Simulation summary

## hcp rhenium, biaxially strained by +1.5% in the (101̄0) plane
DFT-PBEsol results
calculated band gap: 0.00 eV
expt.: unstrained Re (P63/mmc): band gap = 0 eV (a metal, no gap)

## rock-salt ZrN in Fm-3m
TPSS results
calculated band gap: 0.00 eV
expt.: band gap = 0 eV (a metal, no gap)

## hcp yttrium
AM05 results
D(E) averaged from about 0.2 eV below to about 0.2 eV above EF: 1.936 states/eV per atom
average Fermi velocity: 2.663 10⁵ m/s

## BaSiF₆ (barium fluorosilicate) in R3̄m
DFT-r2SCAN results
volume: 13.0 Å^3/atom
expt.: volume = 13.08 Å³/atom (diffraction)

## TiCuAl in I4mm
DFT-PBEsol results
θD from elastic constants: 486.2 K

## Au (gold), biaxially strained by +1.5% in the (110) plane
DFT-PBEsol results
D(E) averaged from about 0.2 eV below to about 0.2 eV above EF: 0.286 states/eV per atom
average Fermi velocity: 13.34 10⁵ m/s
direction-averaged Drude plasma frequency: 8.879 eV
orientation-averaged ρλ product: 8.438 10⁻¹⁶ Ω m²
average in-plane normal stress (+ tensile, − compressive): 2.752 GPa
expt.: unstrained Au (Fm-3m): plasma energy = 8.6 eV (Drude fit to optical data)

## AlBN₂ in P4̄m2, biaxially strained by -1% in the (110) plane
DFT-PBE results
CBM effective mass: 0.42 mₑ

## c-boron nitride, biaxially strained by -1% in the (110) plane
WC results
calculated band gap: 4.25 eV
expt.: unstrained BN (cubic, F-43m): band gap = 6.4 eV

## Ti₂RuAl in P4/mmm
DFT-PBEsol results
crystallographic density Dx: 6.237 g/cc
mean nearest-neighbour distance: 2.660 Å
a-axis lattice constant: 3.114 Å
c-axis lattice parameter: 6.145 Å
average Al-site bond length (8 nearest neighbors): 2.738 Å

## padmaite (PdBiSe)
rSCAN results
D(E) averaged from about 0.4 eV below to about 0.4 eV above EF: 0.395 states/eV per atom

## Mo₂GeSi₃ in P4mm
DFT-PBEsol results
elastic stiffness coefficient c33: 472.7 GPa
elastic stiffness coefficient c44: 193.5 GPa
direction-averaged Drude plasma frequency: 2.315 eV
ωp (basal plane): 2.129 eV
ωp ∥ c: 2.648 eV
orientation-averaged ρλ product: 54.24 10⁻¹⁶ Ω m²

## anatase TiO2 in I41/amd
GFN1-xTB (tight binding) results
calculated band gap: 1.72 eV
expt.: optical gap = 3.2 eV (the edge, not the first allowed direct transition, at room temperature, by optical absorption)